Computed values

PET-MAD-S 1.6 (machine-learned potential) predicts that Hg4SSe3 (P-4m2) has a volume of 29 Å³ per atom. PET-MAD-S 1.6 (machine-learned potential) gives Au2HgSnS3Te (Cm, monoclinic) a volume of 27 Å³ per atom. PBEsol gives CaScAu2Ga2 (P-3m1, trigonal) (at 8 GPa) a volume of 18 Å³ per atom. As measured, BaNbO3 (Pm-3m) has a volume of 13.18 Å³/atom (diffraction). r2SCAN gives cubic perovskite BaNbO3 (Pm-3m, cubic) a volume of 14 Å³ per atom. vdW-DF3-opt1 gives Zn3IrSn8 (Pm-3m, cubic) a volume of 24 Å³ per atom. SCAN+rVV10 gives Cu2ZnSiS2Te2 (C2, monoclinic) a volume of 21 Å³ per atom. SOGGA gives LaYBiTe (Cm) a volume of 31 Å³ per atom. revTPSS predicts that Ti2MoGe2Si4 (C222, orthorhombic) has a volume of 14 Å³ per atom. PET-MAD-S 1.6 (machine-learned potential) gives In6AsPS4 (C2/m, monoclinic) a volume of 22 Å³ per atom. r2SCAN predicts that K2Ca2SbAs (P4mm, tetragonal) has a volume of 36 Å³ per atom. PET-MAD-S 1.6 (machine-learned potential) predicts that Zr4Ti3VAs4 (C2/m, monoclinic) has a volume of 18 Å³ per atom. LDA gives ordered Sn0.5Ge0.5O2 (I41md, tetragonal) a volume of 10 Å³ per atom. WC gives Sr2Ga2Al2Te5S3 (P1, triclinic) a volume of 29 Å³ per atom. r2SCAN predicts that Ti2RuZn (P4/mmm) has a volume of 15 Å³ per atom. PBE0 gives AgCuAl2Te4 (I-42m) a volume of 29 Å³ per atom. PBEsol0 predicts that B5P3Sb2 (R3m, rhombohedral) has a volume of 14 Å³ per atom. r2SCAN predicts that Y3Zr (Pm-3m, cubic) has a volume of 30 Å³ per atom. r2SCAN predicts that K2PbSnAs2 (P3m1, trigonal) has a volume of 32 Å³ per atom. PET-OMAD-S (machine-learned potential) gives TiAuAl (F-43m) a volume of 18 Å³ per atom. SOGGA gives rocksalt CrC ((110)-plane biaxial strain: +1.6%) a volume of 8 Å³ per atom. r2SCAN+D3(BJ) gives HfPt2S2Se4 (P3m1) a volume of 22 Å³ per atom. PET-OMAD-S (machine-learned potential) gives MgSnSe2 (P-3m1, trigonal) a volume of 24 Å³ per atom. N12 predicts that In2Ga3As3P2 (R3m, rhombohedral) has a volume of 24 Å³ per atom. rSCAN gives LaCu (P63/mmc, hexagonal) a volume of 25 Å³ per atom. r2SCAN gives TiNbCN (R-3m, rhombohedral) a volume of 10 Å³ per atom. PBEsol0+SOC predicts that BaSrS2O8 (R-3, rhombohedral) (at 10 GPa) has a volume of 12 Å³ per atom. r2SCAN+rVV10 gives PbPtS3Te (P3m1, trigonal) a volume of 24 Å³ per atom. rVV10 predicts that Pt4S2Se5Te (P3m1, trigonal) ((0001)-plane biaxial strain: +1.5%) has a volume of 22 Å³ per atom. HISS predicts that Ge5SSe3Te (I4mm, tetragonal) has a volume of 23 Å³ per atom. r2SCAN gives Ti5Al2 (C2/m) (at 6 GPa) a volume of 16 Å³ per atom. PBEsol gives Cu2ZnSnS2Te2 (Fmm2, orthorhombic) a volume of 23 Å³ per atom. SevenNet-l3i5 (machine-learned potential) predicts that Mg2ZnCdTe4 (Pm, monoclinic) ((001)-plane biaxial strain: -2.4%) has a volume of 33 Å³ per atom.